DFT results

With DFT-PBE, we obtain for platinum (Pt) [P63/mmc] a density of states N(E) averaged over approximately EF ± 0.4 eV of 1.587 states/eV per atom.

With DFT-r2SCAN, we obtain for wurtzite mercury sulfide a V/N of 26.2 A^3/atom. In experiments on HgS (F-43m), the volume is 25.05 Å³/atom (diffraction).

Calculations on a sheet of TaS2 (two layers, turned 180°, S over Ta) with PBE+D3(BJ) yield a density of states N(E) averaged over approximately EF ± 0.2 eV of 0.745 states/eV per atom and a binding energy per unit area between the two layers of 0.507 J/m².

With optB86b-vdW, we obtain for a sheet of HfSTe (two layers, parallel, Te over Hf) a density of states N(E) averaged over approximately EF ± 0.2 eV of 0.217 states/eV per atom.

With DFT-r2SCAN, we obtain for a free-standing 2D crystal of MoSSe (parallel-stacked bilayer with S in the hollow position) (remark: doubtful) an E_vac − E_VBM of 4.57 eV.

Calculations on Ta4MoWCo2 [P4/mmm] (m/n superlattice, m = 1, n = 1) with revPBE yield a density of states N(E) averaged over approximately EF ± 0.4 eV of 0.661 states/eV per atom, a spin polarization P close to the Fermi level of 30.02 % and a maximum local spin moment of 1.109 μB.

With Stillinger-Weber (force field), we obtain for CdHgZn2Se2Te2 [Pm] (m/n superlattice, m = 1, n = 1) a B0 of 54 GPa.

Calculations on a free-standing 2D crystal of indium monotelluride (InTe) (two monolayers stacked with a 180° twist, tellurium above indium) with HSE06@PBE yield a conduction band minimum below the vacuum level of 3.85 eV.

With PBE+D3(BJ), we obtain for a free-standing 2D crystal of VAsBr (180°-twisted bilayer with As in the hollow position) a density of states N(E) averaged over approximately EF ± 0.2 eV of 0.642 states/eV per atom, a spin polarization P close to the Fermi level of -23.35 %, a maximum local spin moment of 0.759 μB and a binding energy per unit area between the two layers of 0.575 J/m².

Calculations on Cd2Hg2SeSTe2 [Pmm2] (m/n superlattice, m = 1, n = 1) with DFT-PBE (remark: doubtful: it includes the strain energy of another functional's geometry) yield a heat of formation of -0.34 eV/atom.

Calculations on Ti4Ag2LiCu [P4mm] (m/n superlattice, m = 2, n = 2) with MACE-MPA-0 (machine-learned potential) yield a V/N of 16.7 A^3/atom.

With rev-vdW-DF2, we obtain for a free-standing 2D crystal of tungsten diselenide (WSe2) (180°-twisted bilayer with Se in the hollow position) an E_vac − E_VBM of 5.30 eV.

Calculations on HfZrS2TeSe [Pm] (m/n superlattice, m = 1, n = 1) with DFT-r2SCAN (remark: doubtful: it includes the strain energy of another functional's geometry) yield a heat of formation of -1.53 eV/atom.

With PET-OMat-S (machine-learned potential), we obtain for hafnium titanate (HfTiO4) [I-4m2] (m/n superlattice, m = 1, n = 1) a V/N of 12.9 A^3/atom.

Calculations on TiVCo4Sn2 [P4/mmm] (m/n superlattice, m = 1, n = 1) with DFT (LDA) (remark: doubtful: it includes the strain energy of another functional's geometry) yield a heat of formation of -0.26 eV/atom.

With PET-MAD-S 1.6 (machine-learned potential), we obtain for Ca3Pb [Pm-3m] a heat of formation of -0.47 eV/atom.